GGA-PBEsol run on TaNbC2 (space group P-6) finished: volume = 11.9 Å³ per atom
GGA-PBE run on HfTiGe2 (space group Pmma), -2.4% uniaxial strain along [001] (remark: doubtful) finished: energy relative to the unstrained cell = 3.049 meV/atom, uniaxial stress, positive in tension = -2.326 GPa
WC run on CsCl-type MnPd, (001) plane strained biaxially by +1.5% finished: density of states within about 0.4 eV of the Fermi level = 0.560 states/eV per atom
MACE-MPA-0 (machine-learned potential) run on YGaAl₂O₆ (space group R32) (remark: without LO-TO splitting) finished: highest zone-center phonon frequency = 746 cm⁻¹
optB88-vdW run on ordered TiSi₀.₅Ge₀.₅ (space group P-6m2), (0001) plane strained biaxially by -0.8% finished: lowest optical phonon at the zone centre (negative if imaginary) = 173.5 cm⁻¹
HSEsol run on PbSnO₃ (space group Pm-3m), constrained to the PbTiO₃ lattice finished: theoretical band gap = 3.93 eV [lab value: unstrained PbSnO3 (Fd-3m): band gap 2.8 eV (powder, UV-vis diffuse reflectance)]
GGA-PBEsol run on Cu2CdHfO4 (space group I4mm) finished: volume = 11.9 Å³ per atom
PBEsol+U run on Mn₂Ta₂O₇ (space group Fd-3m), NSP calculation finished: energy relative to the ferromagnetic start = 4650 meV per Mn atom